According to HSE06, V2O5 in Fdd2 has a calculated band gap of 4.2 eV. Experiment gives V2O5 (orthorhombic Pmmn) an optical gap of 2.11 eV (powder, 300 K, UV-vis diffuse reflectance).
At the r2SCAN+rVV10 level, Nowotny–Juza AsLiMg shows a density of 3.03 g/cm³, an energy above competing phases of -90 meV/atom and a cohesive energy of 3.05 eV/atom.
According to r2SCAN, strontium fluoroberyllate (SrBeF₄) in P2₁/c, #14 has a bulk modulus of 66 GPa.
According to r2SCAN+rVV10, the (111) facet of As₂S₉ in I2₁3, #199 (remark: may be polar) has a surface energy of 0.1 J/m².
According to RPBE, the (110) surface of Mo3Ga2C in P4132 has an adsorption energy of whole H2O in RPBE of -0.59 eV.
According to r2SCAN, the (110) surface of Sc4HfSiO4(AsO4)4 in Imma has a surface energy of 0.9 J/m².
At the HSE06 level, KCa₂Ta₃O₁₀ (potassium calcium tantalum oxide) in P2₁, #4 shows a calculated least direct gap of 4.19 eV.
At the the study of a defect (r2SCAN, against HSE06's band edges, with one trapped carrier's self-interaction removed) level, the point defect B_Si in 24R-silicon carbide shows a dopant's formation energy in mid-gap of 1.64 eV.